DFT results

Fe-Pd-Pt compound Fe₄Pd₂Pt₃ in Fmm2
functional: HISS
remark: doubtful: the cells may be in different spin or electronic states, so their differences needn't come from the stated change
electronic density of states near the Fermi level (within about 0.4 eV): 0.287 states/eV per atom
spin polarization near the Fermi level: -13.54 %

BeHg2Te3 in P3m1, neutral Te vacancy (site 6 of 6), 36-atom cell, from the pure elements
functional: r²SCAN+rVV10
remark: doubtful: it includes the strain energy of another functional's geometry
defect formation energy: 1.01 eV

RbSr2O6I in R-3
functional: r2SCAN
lattice parameter a: 6.297 Å
unit-cell parameter c: 14.43 Å

cadmium zinc telluride Cd₄ZnTe₅ in I-4
functional: LDA
calculated band gap: 0.59 eV
measured: Cd4ZnTe5 (alloy, F-43m): band gap 1.57 eV (300 K, optical transmission cut-on)

Mg2Pd4AuBi in R-3m
functional: HSEsol
electronic density of states near the Fermi level (within about 0.4 eV): 0.301 states/eV per atom

Hg₅SeTe₄(100) surface in I-4, 20.3 Å film
functional: PET-OMAD-S (machine-learned potential)
surface energy: 0.25 J/m²

CrIr2Rh in Ama2
functional: PET-OMat-S (machine-learned potential)
volume per atom: 13.7 A^3/atom

La-Y-Hf compound La₇YHf₆ in Amm2
functional: PBEsol
E_form: 0.15 eV/atom

sodium indium gallium selenide Na₂InGaSe₄ in I-4, (100) surface, 10.1 Å film
functional: PBEsol
calculated band gap: 1.31 eV

stannite Ag₂CdGeSe₄, substitutional mercury on the silver site (Hg_Ag), 1 in 8
functional: r²SCAN+SOC
substitutional energy: 0.59 eV

sodium praseodymium oxide NaPrO₂ in I4₁/amd
functional: r2SCAN
calculated band gap: 0.00 eV

Hf4SeS3Te4 in Cm
functional: LDA
remark: doubtful: it includes the strain energy of another functional's geometry
mixing energy relative to HfSTe and HfSeTe in the P2/m structure: 1.504 meV/atom

La-Ir-Cu compound La₄Ir₃Cu in Pmm2
functional: r2SCAN
lattice parameter a: 4.029 Å
b lattice parameter: 4.356 Å
unit-cell parameter c: 11.04 Å

MgSnSi₂O₆ in R3, 2D form, 1 layer
functional: HSE06+D3
calculated band gap: 4.53 eV

indium aluminum phosphide In₄AlP₅ in I-4m2
functional: HSE06
calculated direct band gap: 1.845 eV
measured: Al0.2In0.8P (P63mc): band gap 1.8 eV (nanostructure, 300 K, broad cathodoluminescence peak assigned to the shell)

tin germanide SnGe₅ in P2₁
functional: HSE06
calculated maximum gap around the Fermi energy: 0.667 eV
calculated ε(lowest unoccupied) − ε(highest occupied): 0.667 eV